Calculations on SiZrO$_4$ in Cmmm, #65 with PBEsol (remark: without LO-TO splitting) yield a top optical phonon of 837 cm-1. In experiments on SiZrO4 (zircon, tetragonal, I41/amd), the highest zone-centre phonon is 1008 cm⁻¹ (Raman spectroscopy).
Calculations on Fe$_3$Co$_2$Mn in P4/mmm, #123 with PET-OMat-S (machine-learned potential) (remark: without LO-TO splitting) yield a top optical phonon of 288 cm-1.
With PET-OMat-S (machine-learned potential), we obtain for PdIrGeSi in Pmn2$_1$, #31 (remark: without LO-TO splitting) a top optical phonon of 378 cm-1.
Calculations on gamma TiAl with PBE (remark: without LO-TO splitting) yield a top optical phonon of 301 cm-1.
Calculations on Ba$_2$RuTaO$_6$ in Fm-3m, #225 with MACE-MPA-0 (machine-learned potential) (remark: without LO-TO splitting) yield a top optical phonon of 721 cm-1.
With PET-OMat-S+D3(BJ) (machine-learned potential), we obtain for In$_3$P$_2$As in Pmm2, #25 (remark: without LO-TO splitting) a top optical phonon of 328 cm-1.
Calculations on Sn$_4$Ge$_9$Si$_3$ in Cm, #8 with MACE-MPA-0 (machine-learned potential) (remark: without LO-TO splitting) yield a top optical phonon of 315 cm-1.
With MACE-MPA-0 (machine-learned potential), we obtain for Hf4O7Te in Pmm2 (remark: without LO-TO splitting) a top optical phonon of 684 cm-1.
Calculations on K$_3$Rb$_3$Bi$_2$ in P-6m2, #187 with MACE-MPA-0 (machine-learned potential) (remark: without LO-TO splitting) yield a top optical phonon of 110 cm-1.
With PBE, we obtain for 3C-SiC (pressurized to 2.5 GPa) (remark: without LO-TO splitting) a top optical phonon of 787 cm-1. In the lab, SiC (3C (zinc blende), F-43m) at ambient pressure shows a highest zone-centre phonon of 797.5 cm⁻¹ (292 K, FTIR reflectance).
With SevenNet-0+D3(BJ) (machine-learned potential), we obtain for LiBiO$_3$ in R-3, #148 (constrained to the LiNbO$_3$ lattice) (remark: without LO-TO splitting) a top optical phonon of 613 cm-1.
Calculations on NaPF6 in R-3 with PBEsol (remark: without LO-TO splitting) yield a top optical phonon of 803 cm-1.